Simulation summary

V2SbS (R3m) was studied in r2SCAN+rVV10, where its calculated E_gap equals 0.0 eV.
ordered Mg0.25Cd0.75S0.25Se0.75 (R3m, #160) (+1% biaxial strain in the (0001) plane) was studied in hybrid DFT (HSE06), where its calculated E_gap equals 1.8 eV.
GaAl2N3 (Imm2, #44) (+2% biaxial strain in the (001) plane, other dimensions held) was studied in WC, where its calculated E_gap equals 3.0 eV. When GaAl2N3 (alloy, P63mc) is measured, the band gap is 4.87 eV (film, optical transmittance and reflectance).
Ga7AlS8 (P3m1) was studied in BEEF-vdW, where its calculated E_gap equals 1.7 eV.
Pb4SnSTe4 (R-3m, #166) (-1% biaxial strain in the (10-10) plane) was studied in GW (G0W0@r2SCAN), where its calculated E_gap equals 0.6 eV.
half-Heusler ScPdBi (F-43m, #216) was studied in r2SCAN0, where its calculated E_gap equals 1.0 eV.
K3Ta2AsO9 (P-3m1) was studied in BLYP, where its calculated E_gap equals 2.7 eV.
NaAgCdSiTe4 (I-4) (on the lattice of NaAgZnSiTe4) was studied in DFT (LDA), where its calculated E_gap equals 1.0 eV.
Ta2WB6 (R-3m, #166) was studied in r2SCAN+rVV10, where its calculated E_gap equals 0.0 eV.
YPdZnGa2 (I-4m2) was studied in r2SCAN+SOC, where its calculated E_gap equals 0.0 eV.
spinel MgV2O4 (+0.8% uniaxial strain along [001]) was studied in MS-B86bl (remark: not the ground state), where its calculated E_gap equals 0.0 eV.
RuCoNiAl3 (P4mm, #99) (-1% biaxial strain in the (001) plane) was studied in hybrid DFT (HSE06), where its calculated E_gap equals 0.0 eV.
ordered Rb0.5Na0.5MgP (P4mm, #99) was studied in WC, where its calculated E_gap equals 1.2 eV.
Within revPBE0, ordered In0.75Al0.25N (Pm, #6) is found to have a calculated E_gap of 2.1 eV.
Within hybrid DFT (HSE06), B2NP (P-4m2, #115) is found to have a calculated E_gap of 1.4 eV.
Within r2SCAN+D3(BJ), ordered Si0.25Ge0.75O2 (P-4, #81) (+2.4% biaxial strain in the (001) plane) is found to have a calculated E_gap of 4.9 eV.
Within r2SCAN+rVV10, AuCu (I41/amd) is found to have a calculated E_gap of 0.0 eV.
MgCd2AsClI2 (Pm, #6) (on the lattice of MgZn2AsClI2) was studied in BEEF-vdW, where its calculated E_gap equals 0.8 eV.
Th3S3H3IBr2 (Cm, #8) was studied in HISS, where its calculated E_gap equals 4.7 eV.
Within LMBJ, SrPbS2O8 (P-3m1, #164) is found to have a calculated E_gap of 6.5 eV.
ordered Si0.5Ge0.3Sn0.2 (R3m, #160) (at 1 GPa) was studied in r2SCAN+rVV10+SOC, where its calculated E_gap equals 0.0 eV.
Within DFT (r2SCAN), Al2PSb (R3m) (at 1 GPa) is found to have a calculated E_gap of 0.8 eV.
Within hybrid DFT (HSE06), Ba3Sn2O7 (Cmmm, #65) is found to have a calculated E_gap of 3.4 eV.
Within DFT-PBEsol, HfZr2VN4 (Pmmm, #47) is found to have a calculated E_gap of 0.0 eV.